DFT results

Formula; Space group; Case; experiment; Method; Remark; Result
trigonal Ge2SbGaTe5; #156; biaxial ε_∥ = +0.75%, (0001) plane; -; rev-vdW-DF2; -; cell volume per atom 29 Å³ per atom
monoclinic Zn3In2Si3N8; #6; -0.5% [100] uniaxial strain; -; PET-OMAD-S (machine-learned potential); -; cell volume per atom 12 Å³ per atom
hexagonal Ag3Pd3Sn2; #187; -; -; r²SCAN; -; "mass per unit volume 10.58 g/cc; mean NN distance 2.862 angstrom; cell length a 5.857 angstrom; cell parameter along the c axis 4.651 angstrom; ⟨d_NN⟩ (Pd site, 12-fold coordination) 2.898 angstrom"
IrPt2NiSi4; Pm; at 16 GPa; -; GGA-PBEsol; -; N(E) within ~0.2 eV of E_F 0.240 states/eV per atom
rutile TiO2; P42/mnm; +3% biaxial strain in the (110) plane; unstrained TiO2 (rutile, P42/mnm): smallest direct gap = 3.2 eV; GW (G0W0@PBE); -; calculated minimum direct band gap 3.172 eV
WMoS3Se; P3m1; -4.5% uniaxial strain along [0001]; -; PBE+D3(BJ); -; "cell length a 3.191 angstrom; cell parameter along the c axis 11.70 angstrom; mass per unit volume 7.320 g/cc; mean NN distance 2.421 angstrom; min. S–1NN distance 2.401 angstrom; longest S–neighbour distance in the first coordination sphere 2.402 angstrom"
VW2SiGe5; Cm; -; -; GGA-PBE; -; N(E) within ~0.2 eV of E_F 0.353 states/eV per atom
rhombohedral InGaO3; #148; +2.4% (0001) biaxial strain, out-of-plane dimension fixed; -; GLLB-SC; -; reciprocal of the direction-averaged inverse hole effective mass 2.898 m0
rhombohedral Ca3LuNiO6; #167; -; -; PBE+U; -; net spin moment 0.1 Bohr magnetons per atom
chalcopyrite ZnSnP2; I-42d; -1.5% uniaxial strain along [001]; unstrained ZnSnP2 (I-42d): band gap = 1.67 eV (295 K, band-to-band photoluminescence); GLLB-SC; -; calculated minimum direct band gap 1.655 eV
monoclinic Ta2Nb2AsP3; #5; +1% [100] uniaxial strain; -; r²SCAN; -; "E_strained − E_unstrained 1.840 meV/atom; uniaxial normal stress (compression negative) 3.702 GPa"
In8P3As5; Pm; Pm order with 42% unlike pairs; -; SevenNet-0 (machine-learned potential); -; energy measured from that of the Amm2 ordering with an unlike-pair fraction of 42% 0.265 meV/atom
WMoN2; P-3m1; on the lattice of TaMoN2; -; GGA-PBEsol; -; "N(E) within ~0.2 eV of E_F 0.454 states/eV per atom; mean Fermi velocity ⟨v_F⟩ 7.140 10⁵ m/s"
GaP; -; sheet, on the lattice of InP; -; HSEsol; doubtful: this k-mesh is coarse for a metal; work function Φ 5.9 eV
Al2InGaO6; P-6m2; on the lattice of Sc2InGaO6; -; GGA-PBEsol; -; "mean NN distance 2.041 angstrom; ⟨d_NN⟩ (Al site, 6-fold coordination) 2.148 angstrom"
monoclinic Hf2TiVO8; #8; biaxial ε_∥ = -2%, (100) plane; -; GGA-PBEsol; -; net spin moment 0.1 Bohr magnetons per atom